DFT results

| Crystal | Space group | Case | experiment | Functional | Remark | Result |
|---|---|---|---|---|---|---|
| Al₄P₃As | R3m | same cell size and shape as Ga₄P₃As | - | GW (G0W0@r2SCAN) | - | computed smallest direct gap 3.117 eV |
| BaSrRhPb | R3m | - | - | DFT-LDA | doubtful: it includes the strain energy of another functional's geometry | formation energy -0.2 eV/atom |
| V3Se | I-42m | +4.5% uniaxial strain along [001] | - | DFT (r2SCAN) | - | mean transverse strain -1.471 % |
| Cu₆TiWSe₈ | F4̄3m | - | - | hybrid DFT (HSE06) | - | computed band gap 1.8 eV |
| V₂CuZn | Ama2 | - | - | SevenNet-0 (machine-learned potential) | - | volume 13 Å³/atom |
| Mo₂Pt₂Se₅Te₃ | Pm | - | - | optB88-vdW | - | density of states within about 0.4 eV of the Fermi level 0.622 states/eV per atom |
| BaMoO₄ (barium molybdate) | I4₁/amd | - | - | DFT (PBEsol) | doubtful | hole mass (harmonic mean over directions) 2.537 m_e |
| Pd9NiAg2 | P4/mmm | - | - | DFT (r2SCAN) | - | density of states within about 0.4 eV of the Fermi level 1.041 states/eV per atom; spin polarisation near the Fermi level -31.11 % |
| K₂PdO₂ | Immm | - | density 4.44 g/cm³ (X-ray density, X-ray diffraction), a = 8.523, b = 6.089, c = 3.119 Å (X-ray diffraction, on the paper's own axes) | DFT (r2SCAN) | - | density 4.453 g/cm³; mean distance to the nearest neighbour 2.335 Å; lattice constant a 3.137 Å; lattice constant b 6.053 Å; lattice constant c 8.507 Å; mean distance from the K site to its 17 nearest neighbours 3.178 Å |
| RhCo2Ni | Pmm2 | - | - | DFT-LDA | - | formation energy 0.1 eV/atom |
| SrHgIn₃ | I4mm | - | - | HSEsol | - | volume 27 Å³/atom |
| omega-phase titanium | - | - | Ti (P63/mmc): volume 17.66 Å³/atom (diffraction) | DFT (PBEsol) | - | volume 16 Å³/atom |
| μ-Ta₇Ni₆ | - | - | - | EAM (force field) | without LO-TO splitting | highest zone-center phonon frequency 337 cm-1 |
| Sr2Ca2Sb2S | I4/mmm | on the lattice of Sr2Ca2Sb2Se | - | hybrid DFT (HSE06) | - | computed smallest direct gap 1.626 eV |
| Cu₂ZnGeS₄ (copper zinc germanium sulfide) | Ama2 | - | Cu2ZnGeS4 (Pmn21): smallest direct gap 2.38 eV (300 K, electrolyte electroreflectance) | hybrid DFT (HSE06) | - | computed smallest direct gap 1.580 eV |
| NbCoNiAl | P-43m | - | - | WC | doubtful: it includes the strain energy of another functional's geometry | formation energy -0.4 eV/atom |
| GaAl3P3As | R3m | - | - | hybrid DFT (HSE06) | - | transverse speed of sound in a polycrystal 4.009 km/s; elastic Debye temperature 480.0 K |
| Gd2Zn2In | P4/mbm | on the lattice of Gd2Cu2In | - | hybrid DFT (HSE06) | - | net magnetic moment 3.1 μB/atom |
| SnGe₃Se₂Te₂ | R3m | - | - | DFT-LDA | doubtful: it includes the strain energy of another functional's geometry | formation energy -0.2 eV/atom |
| NiVO₄ | P2/c | - | - | PBEsol+DMFT | - | largest lasting moment of a d shell in the paramagnet 0.862 μB; largest instantaneous moment of a d shell 1.401 μB; mass enhancement of the quasiparticles 2.901 |
| MgLa₄Ag₂Zn | R3̄m | uniaxially strained by -0.5% along [0001] | - | PET-OMat-S (machine-learned potential) | - | volume 28 Å³/atom |
| ZrTiSSe₃ | Pm | - | - | MACE-MPA-0 (machine-learned potential) | doubtful: it includes the strain energy of another functional's geometry | formation energy -1.2 eV/atom |
| MoSe2 | C2/m | - | - | r2SCAN+rVV10 | - | volume 21 Å³/atom |
| LiCa₂RuO₆ | I4/m | - | - | r2SCAN+D3(BJ)-ATM | - | net magnetic moment 0.1 μB/atom |
| MnRhNiZn | Pmmm | - | - | DFT (PBEsol) | without LO-TO splitting | highest zone-center phonon frequency 283 cm-1 |
| SrCa3Ag4 | P3m1 | - | - | DFT (PBEsol) | - | volume 31 Å³/atom |
| SeOCl₂ | P2₁/m | - | - | rev-vdW-DF2 | doubtful: it relaxed to a cell whose proportions differ from the given one's by over 8% | shear modulus (Hill average) 7.25 GPa; Young's modulus (Hill average) 17.64 GPa; Poisson's ratio (Hill average) 0.217 |
| Eu₂InBi₅ | I4/mmm | - | - | DFT (r2SCAN) | not the ground state | net magnetic moment 1.7 μB/atom |
| KRuF₆ (potassium hexafluororuthenate(V)) | R3̄ | - | - | PET-OMat-S (machine-learned potential) | - | elastic constant C44 5.99 GPa; Poisson's ratio (Hill average) 0.328; longitudinal speed of sound in a polycrystal 2.668 km/s; transverse speed of sound in a polycrystal 1.350 km/s; elastic Debye temperature 178.8 K |
| TaSn₂S₃Se₃ | P3m1 | - | - | r2SCAN+rVV10 | doubtful: it includes the strain energy of another functional's geometry | formation energy -0.7 eV/atom |
| Ru₂AgCu₄ | R3m | ε_biax = +2.25% in the (0001) plane | - | DFT (PBEsol) | - | volume 13 Å³/atom |
| BaCaIrZn6 | P3m1 | - | - | DFT (PBEsol) | - | lattice constant a 5.751 Å; lattice constant c 5.971 Å; density 7.398 g/cm³; mean distance to the nearest neighbour 2.711 Å |